Computed values

Crystal & Symmetry & Case & Method & Average volume per atom [Å^3/atom] & experiment \\
\hline
orthorhombic ordered Ga$_{0.625}$Al$_{0.375}$Sb & Amm2, #38 & - & r2SCAN meta-GGA & 29.1 & - \\
cubic Rb$_2$PbZnF$_6$ & Fm$\bar{3}$m, #225 & under an applied pressure of 5 GPa & r2SCAN+rVV10 & 16.0 & - \\
MgAs2O6 & P-31m & - & DFT (PBEsol) & 10.1 & - \\
trigonal As$_2$Se$_3$ & P$\bar{3}$m1, #164 & - & rVV10 & 24.6 & As2Se3 (P21/c): volume 25.93 Å³/atom (diffraction) \\
cubic Ta$_3$Rh & Pm$\bar{3}$n, #223 & - & HISS+SOC & 16.8 & - \\
orthorhombic Mg$_6$La$_4$AgAu & Fmm2, #42 & - & BEEF-vdW & 27.5 & - \\
orthorhombic ZnGaSnSb$_3$ & Imm2, #44 & - & AM05 & 31.3 & - \\
monoclinic Cu$_5$Au & P2/m, #10 & - & MACE-MPA-0 (machine-learned potential) & 13.1 & - \\
monoclinic V$_2$Al$_3$ & C2/m, #12 & uniaxial strain ∥ [001]: +1% & r2SCAN meta-GGA & 14.4 & - \\
La3CuSiSe7 & P63 & - & PET-MAD-S 1.6 (machine-learned potential) & 25.7 & - \\
Hf3Sb & Pm-3m & - & PET-OMat-S (machine-learned potential) & 21.7 & - \\
Ruddlesden-Popper Ba$_2$ZrO$_4$ & - & uniaxial strain ∥ [100]: -1% & vdW-DF & 17.8 & unstrained Ba2ZrO4 (I4/mmm): volume 17.16 Å³/atom (diffraction) \\
rhombohedral La$_2$Al$_2$Te & R$\bar{3}$m, #166 & - & mBEEF & 28.8 & - \\
Ba3Bi2 & P-3m1 & - & DFT (PBEsol) & 44.6 & - \\
rhombohedral Sb$_4$Te$_3$ & R$\bar{3}$m, #166 & under an applied pressure of 1.5 GPa & r2SCAN+D4 & 31.0 & - \\
NiIr5 & P-6m2 & - & PET-OMat-S (machine-learned potential) & 14.0 & - \\